Calculated properties

B2 nickel monoaluminide
functional: GGA-PBEsol
formation energy: -0.7 eV/atom
expt.: formation enthalpy = -120 kJ/mol (B2)

silver aluminum gallium telluride (Ag2AlGaTe4) (I-4, tetragonal)
functional: r2SCAN+rVV10
remark: doubtful: it includes the strain energy of another functional's geometry
formation energy: -0.3 eV/atom

ordered Hg0.5Zn0.5Se (P3m1, trigonal)
functional: PET-OMAD-S (machine-learned potential)
formation energy: -0.4 eV/atom

Cu2As (P4/nmm)
functional: r²SCAN
remark: doubtful: it includes the strain energy of another functional's geometry
formation energy: 0.0 eV/atom

vanadium molybdenum nitride (VMoN) (I41md, tetragonal)
functional: MACE-MPA-0 (machine-learned potential)
formation energy: -0.5 eV/atom

MoP (molybdenum phosphide) (P-6m2, hexagonal)
functional: GGA-PBEsol
formation energy: -0.8 eV/atom

TaCu2Ga (Fm-3m)
functional: GGA-PBEsol
formation energy: 0.1 eV/atom

intermetallic RuMo (P-3m1, trigonal)
functional: r²SCAN
formation energy: 0.1 eV/atom

barium magnesium sulfide (BaMg3S4) (Pm-3m, cubic)
functional: PET-OMAD-S (machine-learned potential)
formation energy: -1.3 eV/atom

VCl2 (vanadium dichloride) (Fm-3m, cubic)
functional: GGA-PBE
formation energy: -0.7 eV/atom
expt.: VCl2 (CdI2 type, P-3m1): formation enthalpy = -110 kcal/mol (298 K)

calcium magnesium antimonide (CaMg2Sb2) (P-3m1, trigonal)
functional: PBEsol+D3
remark: doubtful: it includes the strain energy of another functional's geometry
formation energy: -0.7 eV/atom

HfPd2 (I4/mmm)
functional: rSCAN
remark: doubtful: it includes the strain energy of another functional's geometry
formation energy: -0.8 eV/atom

intermetallic TiCu (Pmma, orthorhombic)
functional: GGA-PBEsol
formation energy: -0.1 eV/atom
expt.: TiCu (P4/nmm): formation enthalpy = -22.25 kJ/mol (calorimetry)

intermetallic TaRuAl2 (I-4m2, tetragonal)
functional: r2SCAN+SOC
formation energy: -0.4 eV/atom

barium cadmium oxide (BaCd3O4) (Pm-3m, cubic)
functional: PBE+D3
formation energy: -1.3 eV/atom

SiC (silicon carbide) (Imm2, orthorhombic)
functional: GGA-PBE
formation energy: 0.2 eV/atom
expt.: SiC (β, cubic, F-43m): formation enthalpy = -65.3 kJ/mol (298 K)

ZrSc2B6 (R-3m)
functional: GGA-PBEsol
formation energy: -1.0 eV/atom

scheelite strontium tungstate (I41/a, tetragonal)
functional: LDA
formation energy: -3.0 eV/atom
expt.: formation enthalpy = -1639.7 kJ/mol, or -2.8324 eV/atom (tetragonal, 298 K)

intermetallic Mg4Ag3Au (Im-3m, cubic)
functional: GGA-PBEsol
formation energy: -0.3 eV/atom

GaB3P4 (P-43m, cubic)
functional: SCAN
remark: doubtful: it includes the strain energy of another functional's geometry
formation energy: -0.3 eV/atom

intermetallic TaTiAl6 (Cmmm, orthorhombic)
functional: PET-OMAD-S (machine-learned potential)
formation energy: -0.4 eV/atom

TiTaRu2 (P4/mmm)
functional: r²SCAN
formation energy: -0.6 eV/atom

NbMoCN (P3m1, trigonal)
functional: GGA-PBEsol
formation energy: -0.5 eV/atom

intermetallic AgNi2Sn (Fm-3m, cubic)
functional: vdW-DF-cx
formation energy: 0.0 eV/atom

InGaNSb (R3m, rhombohedral)
functional: MACE-MPA-0 (machine-learned potential)
formation energy: 0.1 eV/atom

InAl2P2Sb (I-4m2)
functional: GGA-PBEsol
formation energy: -0.3 eV/atom

scandium phosphide (ScP2) (P6/mmm, hexagonal)
functional: PET-OMAD-S (machine-learned potential)
formation energy: -0.6 eV/atom

scandium lead selenide (Sc3PbSe4) (Pm-3m, cubic)
functional: PET-OMAD-S (machine-learned potential)
formation energy: -1.2 eV/atom

rock-salt indium(III) antimonide (Fm-3m, cubic)
functional: GGA-PBEsol
formation energy: 0.0 eV/atom
expt.: InSb (F-43m): formation enthalpy = -31 kJ/mol (298 K, thermochemical tables)

ordered Ta0.5Nb0.5Mo (Fm-3m, cubic)
functional: GGA-PBEsol
formation energy: -0.2 eV/atom

RuIr (P-3m1)
functional: MACE-MPA-0 (machine-learned potential)
formation energy: 0.0 eV/atom

CaTa2O6 (calcium metatantalate) (P-31m, trigonal)
functional: r²SCAN
formation energy: -3.3 eV/atom